Calculated properties

When Cu2ZnSiS4 (orthorhombic, wurtzite-derived, Pmn21) is measured, the band gap is 2.94 eV. When Cu2ZnSiS4 (wurtz-stannite, Pmn21) is measured, the smallest direct gap is 3.32 eV (300 K). Cu2ZnSiS4 [Pc] was studied in GW (G0W0@r2SCAN), where its calculated Eg (direct) equals 3.09 eV, its bandgap calculated with spin–orbit coupling (SOC) equals 3.08 eV and its calculated smallest direct gap including spin–orbit coupling (SOC) equals 3.08 eV.
Experiment gives AgSbO3 (Fd-3m) a band gap of 2.3 eV (powder, spectroscopic ellipsometry). Within GW (G0W0@r2SCAN), pyrochlore AgSbO3 is found to have a calculated Eg (direct) of 2.74 eV, a bandgap calculated with spin–orbit coupling (SOC) of 2.61 eV and a calculated smallest direct gap including spin–orbit coupling (SOC) of 2.61 eV.
Within G0W0@r2SCAN, plus r2SCAN's shift by spin-orbit coupling, double perovskite La2MgTiO6 (with r2SCAN cell and atomic positions) is found to have a calculated Eg (direct) of 5.21 eV.
HoCoO3 [Pnma] (geometry optimized at the r²SCAN+U level) was studied in G0W0@r2SCAN (remark: 4f levels left out), where its calculated Eg (direct) equals 1.78 eV.
Within evGW0, Ag3VO4 [C2/c] (with r2SCAN cell and atomic positions) is found to have a calculated Eg (direct) of 2.85 eV.
LaAuS2 [Pnnm] was studied in GW (G0W0@r2SCAN), where its calculated Eg (direct) equals 2.75 eV, its bandgap calculated with spin–orbit coupling (SOC) equals 2.45 eV and its calculated smallest direct gap including spin–orbit coupling (SOC) equals 2.45 eV.
Within HSE, PaNpO4 [R-3m] is found to have a calculated Eg (direct) of 1.36 eV.
Within HSE, Sr3PaTi2O9 [P-3m1] is found to have a calculated Eg (direct) of 0.55 eV.